According to PBE, KCrF3 [C2/m] (-1.6% biaxial strain in the (001) plane) has an a of 7.888 Å, a unit-cell parameter b of 8.611 Å, a lattice parameter c of 5.893 Å, a ρ of 3.282 g cm⁻³, a mean nearest-neighbour (NN) spacing of 2.146 Å and a shortest F–neighbor distance in the first coordination shell of 1.983 Å. Experimentally, KCrF3 (monoclinic perovskite (I112/m), C2/m) has a = 5.807, b = 5.814, c = 8.587 Å (10 K, I112/m setting, neutron powder diffraction, on the paper's own axes).

At the r2SCAN level, Li2 Mg1 Pb1 [P63/mmc] shows a ΔHf of -0.33 eV atom⁻¹.

According to SevenNet-l3i5+D3(BJ) (machine-learned potential), Ga3 In5 Se5 Te3 [Cm] (uniaxial strain ε = -1% along [010]) has a volume of 30.0 Å³/atom.

At the r2SCAN level, Br6 Cs3 Y1 [Fm-3m] (at 3 gigapascals) (remark: doubtful) shows a CBM effective mass of 0.86 m0.

At the PET-OMat-S (machine-learned potential) level, Cs2 Cu1 Nb1 Se4 [Fddd] (under uniaxial strain of +4.5% in the [001] direction, other dimensions fixed) shows a strain energy Es of 3.759 meV atom⁻¹ and an axial stress under uniaxial loading (tensile positive) of 0.702 GPa.

At the PBEsol level, ScInAlN3 [Cm] (Cm order with 29% unlike pairs) (remark: doubtful: it includes the strain energy of another functional's geometry) shows a configurational energy (Cc ordering taken as zero) of -2.343 meV atom⁻¹.

According to PBEsol, B1 C1 Pr1 [I4mm] has a DOS near EF (about ±0.2 eV) of 2.520 states/eV per atom, an average band velocity magnitude at EF of 0.795 10⁵ m/s, a spin polarization near EF of 86.82 % and a largest on-site spin moment of 1.572 μB.

At the r2SCAN level, I2 K2 Na2 O1 [I4/mmm] (sheared by +5.4% between the [100] and [001] axes) shows a calculated energy gap of 1.99 eV.

According to PBE, Fe1 Mn1 Pt2 [Pmmm] has an a of 2.778 Å, a unit-cell parameter b of 3.695 Å, a lattice parameter c of 5.548 Å, a ρ of 14.61 g cm⁻³, a mean nearest-neighbour (NN) spacing of 2.692 Å and a shortest Fe–neighbor distance in the first coordination shell of 2.688 Å.

According to MACE-MPA-0 (machine-learned potential), Mg3 O7 Zn4 [R3m] (R3m ordering, 29% unlike pairs) has a bulk elastic modulus of 124 GPa.

According to LDA, Al1 Cu1 Ti2 [P4/mmm] (-0.5% biaxial strain parallel to (001)) has a DOS near EF (about ±0.2 eV) of 1.002 states/eV per atom.

At the HSE06@PBE level, Al1 As1 In1 P1 [Pm] (uniaxial strain ε = +1.5% along [010]) shows a calculated energy gap of 1.71 eV.

According to PBE, Co4 Fe2 Ga1 Tl1 [R-3m] has a ρ of 10.07 g cm⁻³, a mean nearest-neighbour (NN) spacing of 2.443 Å, an a of 4.140 Å, a lattice parameter c of 20.70 Å and a mean distance between the iron site and the 14 closest atoms of 2.723 Å.

At the PBEsol level, InAl3SbAs3 [Cm] shows a ΔHf of -0.29 eV atom⁻¹.

At the PBEsol level, rock-salt BaTe [Fm-3m] (+1.2% uniaxial strain along [001]) shows a static dielectric constant ε0 of 13.0.

At the PET-MAD-S 1.6+D3(BJ) (machine-learned potential) level, Ru4Ge3C [R3] shows a softest optical mode frequency at q = 0 (negative if unstable) of 122.3 cm-1.

At the r2SCAN level, Ga3 P1 Sb2 [Imm2] (under biaxial strain of -3.6% in the (010) plane, other dimensions fixed) shows a strain energy Es of 35.45 meV atom⁻¹ and an average of the two in-plane principal stresses (tension taken as positive) of -6.516 GPa.

At the revPBE+D3(BJ) level, greenockite (CdS) (remark: doubtful: it includes the strain energy of another functional's geometry) shows an energy relative to zinc blende of -1.79 meV atom⁻¹.

At the LDA level, W3Sb7 [Im-3m] shows a DOS near EF (about ±0.4 eV) of 0.798 states/eV per atom.

At the PBE level, ordered GaP0.75As0.25 [P3m1] shows a ΔHf of -0.39 eV atom⁻¹.

According to PBE, zinc-blende GaN has a volume of 11.8 Å³/atom. As measured, GaN (P63mc) has a volume of 11.52 Å³/atom (diffraction).

According to MACE-MPA-0 (machine-learned potential), MoAg [R-3m] has a G_VRH of 25.15 GPa, a Hill Young's modulus EH of 71.45 GPa, a C11 of 218.0 GPa, a C12 of 175.6 GPa, a C13 of 82.83 GPa and a C33 of 237.0 GPa.

At the r2SCAN level, Al2 N6 Sc3 Y1 [P3m1] (P3m1 ordering, 8% unlike pairs) shows a ρ of 4.593 g cm⁻³, a mean nearest-neighbour (NN) spacing of 2.197 Å, an a of 3.141 Å and a lattice parameter c of 30.61 Å.

At the PBE level, ordered PdSi0.25Ge0.75 [I4mm] (under uniaxial strain of -2.4% in the [100] direction, other dimensions fixed) shows a mean nearest-neighbour (NN) spacing of 2.547 Å, a shortest Pd–neighbor distance in the first coordination shell of 2.492 Å and a longest center-to-vertex distance in the Pd coordination polyhedron of 3.022 Å.